First-principles data

Compound; Space group; System; experiment; Method; Remark; Result
LaIn2BiTeS3; Pm; -; -; DFT-r2SCAN; -; "reciprocal of the direction-averaged inverse hole effective mass 0.151 m_0; highest Γ-point phonon frequency of the simulation cell 253.3 cm^-1; ΔE_mix vs. P2/m LaIn2BiTe4 and P2/m LaIn2BiS4 -12.13 meV per atom"
lithium lanthanum niobium oxide (LiLa2NbO6); R3; -; -; MACE-MPA-0 (machine-learned potential); -; lowest ω_opt(Γ) (< 0 if imaginary) 92.27 cm^-1
InSbV2O8; P2; -; -; AK13; -; "⟨ε∞⟩ 3.204; mean long-wavelength refractive index 1.790"
chalcopyrite ZnSnN2; I-42d; at 7.5 GPa; -; DFT (LDA); -; volume per atom 12.6 Å3/atom
La2CN2O2; P-3m1; using the Y2CN2O2 cell parameters; -; DFT-HSE06; -; calculated Eg 5.32 eV
Ta-W compound Ta2W; I4/mmm; -; -; RPA@r2SCAN; -; heat of formation -0.06 eV/atom
zinc phosphide (ZnP2); I4122; -; ZnP2 (P43212): bulk modulus = 62.91 GPa (listed as experimental); DFT-PBEsol; -; bulk modulus 67 GPa
Ti4GeSiC2; P-6m2; -; -; DFT-PBEsol; without LO-TO splitting; highest-frequency Γ mode without LO–TO splitting 648 cm^-1